According to r²SCAN, MgZnSi2Sb3P (P1) (-1.6% uniaxial strain along [001]) has a lowest optical-branch frequency at the BZ center (negative for an imaginary mode) of 61.91 cm⁻¹.
At the rVV10 level, HfSn2S5Se (#8) (uniaxial [001] strain of -4.5%) (remark: without LO-TO splitting) shows a highest-frequency Γ mode without LO–TO splitting of 314 cm⁻¹.
At the HSE level, Ba2BiNbO6 (#148) (ε_biax = -1% in the (0001) plane) shows a calculated band gap E_g of 3.13 eV. In the lab, Ba2BiNbO6 (double perovskite, R-3) shows a band gap of 2.8 eV (film, 300 K, UV-vis-NIR absorption).
According to HSE, Cs2SiCl5Br (#107) has a calculated band gap E_g of 4.13 eV.
According to PET-MAD-S 1.6 (machine-learned potential), In2Ga2S2TeSe (Pm) (remark: doubtful: it relaxed to a cell whose proportions differ from the given one's by over 8%) has a bulk elastic modulus of 24 GPa.
At the r²SCAN level, Pt4GeSi (P4/mmm) shows an a-axis lattice constant of 3.950 Å, a unit-cell parameter c of 6.174 Å, a mass density of 15.19 g/cm³ and a mean nearest-neighbour distance of 2.479 Å.
According to r²SCAN, FrLi3S2 (#164) (ε_biax = -2% in the (10-10) plane) has a lowest optical-branch frequency at the BZ center (negative for an imaginary mode) of -56.89 cm⁻¹, an ε_∞ (isotropic average) of 2.817 and a directionally averaged long-wavelength refractive index of 1.679.
According to HSE, NaInZrF6 (#149) (using the NaInTiF6 cell parameters) has a calculated band gap E_g of 5.42 eV.
At the r²SCAN level, ScGaBi2S6 (Pm) (remark: without LO-TO splitting) shows a highest-frequency Γ mode without LO–TO splitting of 355 cm⁻¹.
At the r²SCAN level, cubic strontium titanate shows an ε_∞ (isotropic average) of 5.638, a directionally averaged long-wavelength refractive index of 2.375 and a Δn (n_e − n_o) of 0.000. In the lab, it shows an electronic permittivity of 5.2 (perovskite) and a refractive index of 2.41 (cubic, mean index). In the lab, SrTiO3 (phase not stated) shows a size of the birefringence of 0.001 (single crystal, 99% 18O-substituted, ferroelectric, approximate low-temperature maximum, zero field, rotating analyzer).
At the GGA-PBEsol level, FrRb2TaO4 (#121) (using the FrK2TaO4 cell parameters) (remark: without LO-TO splitting) shows a highest-frequency Γ mode without LO–TO splitting of 839 cm⁻¹.
According to HSE, TiIrAl2 (#65) has a density of states within about 0.4 eV of the Fermi energy of 0.441 states/eV per atom and a highest Gamma-point phonon wavenumber of the calculated cell of 393.8 cm⁻¹.
According to CHGNet 0.3.0 (machine-learned potential), IrAg7 (#225) (remark: without LO-TO splitting) has a highest-frequency Γ mode without LO–TO splitting of 175 cm⁻¹.
At the r²SCAN+SOC level, BaCuGe (P-6m2) shows a density of states within about 0.2 eV of the Fermi energy of 0.770 states/eV per atom and a mean Fermi velocity ⟨v_F⟩ of 3.707 10⁵ m/s.
According to r²SCAN, NaLiHgF6 (#149) has a lowest optical-branch frequency at the BZ center (negative for an imaginary mode) of -118.5 cm⁻¹.
At the HSE level, YRu2GeSi (#107) (ε_biax = +3% in the (001) plane, all other strains zero) (remark: without LO-TO splitting) shows a highest-frequency Γ mode without LO–TO splitting of 364 cm⁻¹.